Computed values

1. Hf3ZrNb2N6 (#156), biaxial ε_∥ = +1.2%, (0001) plane: PET-OMat-S (machine-learned potential) V/N 11.7 Å³ per atom
2. Li2RhGaO4 (#164): optB86b-vdW V/N 11.4 Å³ per atom
3. TiSi2O6 (#21), biaxial ε_∥ = +1.2%, (100) plane: LDA V/N 15.6 Å³ per atom
4. Ba2InSbSe5 (#36), biaxial ε_∥ = -3%, (001) plane: CHGNet 0.3.0 (machine-learned potential) V/N 31.3 Å³ per atom [experiment: unstrained Ba2InSbSe5 (Cmc21): volume = 29.56 Å³/atom (153 K, diffraction)]
5. C15 KBi2: PET-OMat-S (machine-learned potential) V/N 36.8 Å³ per atom
6. ZrTi3Si4 (#47), [100] axis strained uniaxially by +1%: PBEsol V/N 15.0 Å³ per atom
7. Ag5CuSn2 (Pm): r2SCAN V/N 18.1 Å³ per atom
8. Pt2CdZn (P4/mmm): PBE V/N 16.0 Å³ per atom [experiment: volume = 15.22 Å³/atom (diffraction)]
9. ZrGeSi (C2/c), -1.2% uniaxial strain along [001]: PBEsol V/N 16.8 Å³ per atom
10. MnFeP2 (#31): PBEsol V/N 11.0 Å³ per atom
11. BaSr2Ru3O9 (#123), biaxial ε_∥ = -0.8%, (100) plane: MACE-MPA-0 (machine-learned potential) V/N 12.8 Å³ per atom
12. TaNbO5 (#12): PET-OMat-S (machine-learned potential) V/N 14.3 Å³ per atom
13. Ni4GeSi3 (#6), biaxial ε_∥ = +3%, (001) plane: PET-OMat-S (machine-learned potential) V/N 12.8 Å³ per atom
14. Ti2PtAl5 (#3): PBEsol V/N 15.5 Å³ per atom
15. GaScO3 (I4/mcm): r2SCAN V/N 11.8 Å³ per atom
16. yttrium nickel borocarbide (#139): PBE V/N 10.9 Å³ per atom
17. Ge2BiSb3S8 (#21): PBE V/N 23.8 Å³ per atom
18. PbZnSeTe (#160): PBEsol V/N 25.4 Å³ per atom
19. IrRu3 (R-3m): SevenNet-0 (machine-learned potential) V/N 14.2 Å³ per atom
20. Fe3CoPd3 (Cm): PBEsol V/N 12.8 Å³ per atom
21. Hg2Zn2S3Se (Pm): PET-OMAD-S+D3(BJ) (machine-learned potential) V/N 22.1 Å³ per atom
22. fcc nickel, initial space group Fmmm, No. 69: MACE-MPA-0 (machine-learned potential) V/N 10.9 Å³ per atom [experiment: volume = 10.94 Å³/atom (diffraction)]
23. SbPbS2 (P63/mmc): r2SCAN V/N 27.4 Å³ per atom
24. FePI (#31): revPBE V/N 19.1 Å³ per atom